First-principles data

Compound	Space group	System	Functional	Remark	Result	experiment
barium lead hydride (BaPbH6)	R-3m	at 4 GPa	WC	doubtful	average DOS within approximately ±0.2 eV of the Fermi level 0.028 states/eV per atom	-
BiSb3Se4Te2	R3m	-	PET-OMAD-S+D3(BJ) (machine-learned potential)	-	lowest Γ-point phonon frequency excluding acoustic modes (imaginary reported as negative) 26.90 cm⁻¹	-
cobalt disilicide	Cmce	-	PBE	-	E_f -0.4 eV per atom	CoSi2 (Fm-3m): formation enthalpy = -102.9 kJ/mol
nickel zinc titanium oxide (NiZnTi2O6)	R3	-3% uniaxial strain along [1-100]	SevenNet-0 (machine-learned potential)	-	atomic volume 10 Å³/atom	-
hafnium zirconium niobium oxide (Hf2ZrNbO8)	Pmm2	-1% biaxial strain in the (001) plane	PBE	-	atomic volume 11 Å³/atom	-
ordered Zr0.5Ti0.5I4	C2	-1% biaxial strain in the (100) plane	r2SCAN+D3(BJ)	-	calculated smallest valence-to-conduction band gap at the same k-point 1.349 eV	-
Zr2Fe	I4/mcm	-	PET-OMat-S (machine-learned potential)	-	atomic volume 19 Å³/atom	volume = 19.01 Å³/atom (diffraction)
GeIn2STe3	-	freestanding sheet	PBE	doubtful	work function 4.9 eV	-
L12 ZnPt3	-	-	PBE	-	atomic volume 15 Å³/atom	volume = 14.75 Å³/atom (diffraction)
TaSTe	P-6m2	-	PBEsol	-	average DOS within approximately ±0.2 eV of the Fermi level 1.081 states/eV per atom	-
Ge7C	Cm	-	PBEsol	-	average distance from the C site to its 4 nearest neighbors 2.132 angstrom	-
TaTeSe	-	sheet, +2.4% uniaxial strain in its plane, at right angles to a shortest lattice vector, other dimensions held	PET-MAD-S 1.6 (machine-learned potential)	-	strain energy 4.309 meV/atom; 2D uniaxial stress σ (positive in tension) 1.569 N/m	-
TiGeC2	P3m1	-	PBEsol	-	calculated band gap Eg 1.3 eV	-
ordered Cd0.2Zn0.8Te	I-4m2	-	r2SCAN	-	calculated smallest valence-to-conduction band gap at the same k-point 1.443 eV	-
pyrite-type platinum diantimonide	Pa-3	+3% biaxial strain in the (001) plane, other dimensions held	r2SCAN	-	calculated band gap Eg 0.0 eV	unstrained PtSb2 (Pa-3): band gap = 0.1 eV
TaSiC2	P3m1	P3m1 order with 38% unlike pairs	SevenNet-0 (machine-learned potential)	-	isotropic shear modulus μ (Hill approximation) 71.17 GPa; modulus of elasticity (Hill average) 191.3 GPa; ω_max(Γ) of the simulation cell 826.9 cm⁻¹; ΔE relative to the P63mc configuration -35.85 meV/atom; ν (Hill average) 0.344; longitudinal acoustic velocity (polycrystalline average) 6.138 km/s	-
rutile germanium(IV) oxide	P4_2/mnm	-	WC	-	atomic volume 9 Å³/atom	volume = 9.26 Å³/atom (diffraction)
SiPb	Fm-3m	-	PBEsol	-	atomic volume 24 Å³/atom	-
intermetallic AuCd	P-6m2	-	PBEsol+SOC	-	calculated band gap Eg 0.0 eV	-
ordered MoS1.25Se0.75	P3m1	-	HSE06@PBE	-	calculated smallest valence-to-conduction band gap at the same k-point 1.179 eV	-
titanium tungsten silicide (TiWSi2)	Pmm2	-	r2SCAN	-	E_f -0.3 eV per atom	-
lead zirconium chloride (PbZrCl6)	Pmma	-	optB88-vdW	-	atomic volume 28 Å³/atom	-
LiMn3Fe2O8	R3m	at 3 GPa	RPBE	-	net spin moment 0.9 μB per atom	-
lead yttrium niobium oxide (Pb2YNbO6)	Fm-3m	on the lattice of Ba2YNbO6	PBEsol	-	calculated band gap Eg 2.1 eV	-
Sc2O2Te	I4/mmm	+2% uniaxial strain along [001]	PBE	-	lattice parameter a 3.718 angstrom; lattice constant c 12.07 angstrom; density ρ 4.968 g/cm³; average distance from each atom to its closest neighbor 2.349 angstrom; minimum first-shell coordination distance d_min of Sc 2.106 angstrom; distance from scandium to the furthest atom in its first coordination sphere 2.106 angstrom	-
L12 Ni3Mn	Pm-3m	-2% uniaxial strain along [111]	MEAM (force field)	-	atomic volume 11 Å³/atom	unstrained Ni3Mn (Pm-3m): volume = 11.60 Å³/atom (diffraction)
gamma-lithium beryllium silicate	-	-1% biaxial strain in the (001) plane	SevenNet-0 (machine-learned potential)	-	strain energy 0.850 meV/atom; average in-plane normal stress (+ tensile, − compressive) -1.458 GPa	-
Ga2NAs	P-4m2	+1.12% shear strain between [100] and [001]	PBEsol	-	calculated band gap Eg 0.0 eV	-
indium aluminum oxide (InAlO3)	Cc	+1.5% uniaxial strain along [010]	PBE+D3	-	calculated smallest valence-to-conduction band gap at the same k-point 2.189 eV	-
intermetallic Cu2IrGa	Fm-3m	at 5 GPa	LDA	-	atomic volume 12 Å³/atom	-
ordered Sn0.5Ge0.5Se2	-	freestanding sheet, -1.2% biaxial strain in its plane	PBE	-	E_vac − E_CBM 5.5 eV	-
wurtzite gallium mononitride	P6_3mc	-	MACE-MPA-0+D3(BJ) (machine-learned potential)	without LO-TO splitting	top zone-centre optical mode 671 cm⁻¹	highest zone-centre phonon = 692 cm⁻¹ (300 K, inelastic x-ray scattering)